First-principles data

ZrSnSSe3 [Pmn21, orthorhombic], isolated sheet, 1 layer
functional: r²SCAN+D3(BJ)
remark: doubtful
ionization energy: 6.2 eV

MoAl12 [Im-3, cubic], Nb-for-Mo substitution, 1 in 4
functional: hybrid DFT (HSE06)
remark: doubtful
density of states within about 0.4 eV of the Fermi level: 0.289 states/eV per atom

Ti3TaIn2 [P-3m1], (11-20) surface, 9.3 Å film
functional: hybrid DFT (HSE06)
density of states within about 0.2 eV of the Fermi level: 0.677 states/eV per atom

Ti2CuH2 [I4/mmm, tetragonal]
functional: DFT (PBEsol)
lowest optical phonon at the zone centre (negative if imaginary): 163.9 cm⁻¹

Ti2RhN [R-3m, rhombohedral], (11-20)-oriented surface, 4.4 Å film
functional: hybrid DFT (HSE06)
work function: 3.6 eV

ordered Ta0.5Nb0.5N [P-6m2, hexagonal], (11-20)-oriented surface, 5.9 Å film
functional: DFT (r2SCAN)
surface energy: 3.2 J/m2

Sr3SiO5 [I4/mcm, tetragonal], Pb-for-Sr substitution (10-fold site), 1 in 12
functional: SCAN
remark: doubtful: it includes the strain energy of another functional's geometry
substitution energy: 4.6 eV

CaHg2 [P6/mmm], (11-20) surface, 7.3 Å film
functional: r²SCAN+D3(BJ)-ATM+SOC
remark: doubtful
density of states within about 0.2 eV of the Fermi level: 0.788 states/eV per atom

In3SeF7, isolated sheet
functional: hybrid DFT (HSE06)
remark: doubtful
electron affinity: 4.0 eV

CuSiF6 [P-1, triclinic]
functional: vdW-DF
largest spin moment on one atom: 0.742 μB

L21 SmCu2In, (1 1 0)-oriented surface, 4.7 Å film
functional: BEEF-vdW
remark: not the ground state
work function: 2.9 eV

RbLiH2Cl4 [I222, orthorhombic]
functional: hybrid DFT (HSE06)
energy of formation: -1.3 eV/atom

Fe6MnCo2 [R-3, rhombohedral]
functional: DFT (PBEsol)
density: 8.573 g/cm³
mean distance to the nearest neighbour: 2.419 Å
lattice constant a: 6.844 Å
lattice constant c: 7.275 Å
mean distance from Co to its 8 nearest neighbours: 2.421 Å
mean distance from Mn to its 8 nearest neighbours: 2.422 Å

Rh2AgGa2 [P4/mbm, tetragonal], (1 0 0)-oriented surface, 3.5 Å film
functional: optPBE-vdW
work function: 4.4 eV

β-BeO, Si-for-Be substitution, 1 in 16
functional: hybrid DFT (HSE06)
calculated widest gap near the Fermi level: 4.469 eV
calculated gap between filled and empty levels: 4.469 eV
experiment: undoped BeO (wurtzite, P63mc): band gap = 10.6 eV

SrCa2Au [Pnma], (010) surface, 14.9 Å film
functional: DFT (r2SCAN)
mean distance to the nearest neighbour: 3.061 Å
distance between the film's outermost nuclei: 13.72 Å
shortest distance between two atoms: 2.990 Å

Ti2Cr2C3 [R-3m, rhombohedral], (10-11)-oriented surface, 5.1 Å film
functional: PBEsol+DMFT
largest lasting moment of a d shell in the paramagnet: 0.800 μB
largest instantaneous moment of a d shell: 2.062 μB
mass enhancement of the quasiparticles: 1.457

ScTiN [Pnma, orthorhombic], (0 1 0)-oriented surface, 9.4 Å film
functional: hybrid DFT (HSE06)
calculated band gap: 0.0 eV

ScIn2S4 [Imma, orthorhombic], neutral vacancy on the In sublattice (4-fold site), 28-atom cell, from the pure elements
functional: DFT (PBEsol)
defect formation energy: -0.3 eV

Mg3YCu8 [Cm, monoclinic], neutral Mg antisite on the Cu site (site 4 of 4), 36-atom cell, from the pure elements
functional: hybrid DFT (HSE06)
remark: doubtful: it includes the strain energy of another functional's geometry
defect formation energy: 0.6 eV

monoclinic GaTe [C2/m, monoclinic], isolated sheet, 2 layers
functional: r²SCAN+D3(BJ)
hole mass (harmonic mean over directions): 0.494 m_e

RbK2H2F [I4/mmm, tetragonal]
functional: SevenNet-0 (machine-learned potential)
volume: 23 Å³/atom

Zr2Pt2AlBi [I-42d], (110) surface, 4.5 Å film
functional: DFT (PBEsol)
work function: 3.9 eV

Ca2SCl2 [R-3m], sheet, 1 layer
functional: TASK
ionization energy: 7.5 eV

Co5Ag3 [P1, triclinic], Au-for-Ag substitution (next to 6 Ag and 6 Co), 1 in 12
functional: hybrid DFT (HSE06)
remark: doubtful: it includes the strain energy of another functional's geometry
substitution energy: -0.5 eV

Ga6Al2AsSb7 [P3m1, trigonal], neutral vacancy on the Al sublattice (site 2 of 2), 48-atom cell, from the pure elements
functional: DFT (r2SCAN)
defect formation energy: 2.6 eV

Pb2SnS3 [Pmmn, orthorhombic], (1 1 0)-oriented surface, 11.7 Å film
functional: TASK
electron affinity: 2.5 eV

BaHf3N4 [P63/mmc, hexagonal], Cl-for-N substitution (3-fold site), 1 in 24
functional: mBEEF
density of states within about 0.4 eV of the Fermi level: 0.270 states/eV per atom

RbBr [R3m, rhombohedral]
functional: hybrid DFT (HSE06)
elastic constant C44: 7.35 GPa
Poisson's ratio (Hill average): 0.288
longitudinal speed of sound in a polycrystal: 2.516 km/s
transverse speed of sound in a polycrystal: 1.372 km/s
elastic Debye temperature: 130.6 K
experiment: RbBr (Fm-3m): longitudinal speed of sound = 2.591 km/s (isotropic speed), transverse speed of sound = 1.403 km/s (isotropic speed), Debye temperature = 130 K (calorimetric, fit at T near theta/2); RbBr (NaCl structure, Fm-3m): Poisson's ratio = 0.298 (polycrystal, 298 K, Voigt-Reuss-Hill average of single-crystal constants, from single-crystal elastic constants)

ZnCd5Se3Te3 [Pm, monoclinic]
functional: hybrid DFT (HSE06)
calculated band gap: 1.1 eV

Ti6Rh7Al16 [Fm-3m, cubic], neutral Al antisite on the Rh site (site 1 of 2), 29-atom cell
functional: SCAN
density of states within about 0.4 eV of the Fermi level: 0.364 states/eV per atom

La2PbI2 [P-3m1, trigonal], isolated sheet, 3 layers
functional: HSE06+D3(BJ)
mean electron mass: 0.25 m_e